{"formula": "Cs2AsCl5", "sg": "I4mm, tetragonal", "xc": "r2SCAN", "V/N [Å³ per atom]": 35.0}
{"formula": "YNi2Cu4", "sg": "I4/mmm", "xc": "r2SCAN+rVV10", "V/N [Å³ per atom]": 13.1}
{"formula": "V6ZnAu", "sg": "Pm-3, cubic", "xc": "PBEsol", "V/N [Å³ per atom]": 13.5}
{"formula": "Mg2SO", "sg": "Cmmm, orthorhombic", "xc": "r2SCAN", "V/N [Å³ per atom]": 17.3}
{"formula": "CaZnAl", "sg": "C2/m, monoclinic", "xc": "HSE06", "V/N [Å³ per atom]": 22.1}
{"formula": "HfPdZn2", "sg": "F-43m, cubic", "xc": "PBEsol", "V/N [Å³ per atom]": 15.5}
{"formula": "AlAu2Cu9", "sg": "P-3m1, trigonal", "xc": "HSE06", "V/N [Å³ per atom]": 13.2}
{"formula": "SrCa2LaNi", "sg": "P4/mmm, tetragonal", "case": "-2.25% (100) biaxial strain", "xc": "PBEsol", "V/N [Å³ per atom]": 33.6}
{"formula": "cesium tetrachlorozincate", "sg": "I4/mmm, tetragonal", "xc": "r2SCAN", "V/N [Å³ per atom]": 31.1}
{"formula": "SrLuCuS3", "sg": "Cmcm, orthorhombic", "xc": "r2SCAN", "V/N [Å³ per atom]": 21.1, "lab value": "volume = 21.15 Å³/atom (298 K, diffraction)"}
{"formula": "HfZrO4", "sg": "Cmmm", "case": "at 3 GPa", "xc": "LDA", "V/N [Å³ per atom]": 12.2}
{"formula": "Sc4AsSb2Bi", "sg": "P2/m, monoclinic", "xc": "r2SCAN", "V/N [Å³ per atom]": 24.6}
{"formula": "SrYCuS3", "sg": "Cmcm, orthorhombic", "xc": "vdW-DF-cx", "V/N [Å³ per atom]": 21.2}
{"formula": "InGa6P7", "sg": "I-4m2", "xc": "BEEF-vdW", "V/N [Å³ per atom]": 21.8}
{"formula": "W2IrNi", "sg": "Pmmm, orthorhombic", "xc": "LDA", "V/N [Å³ per atom]": 13.7}
{"formula": "YNi2GeAs", "sg": "I4mm, tetragonal", "xc": "LDA", "V/N [Å³ per atom]": 15.2}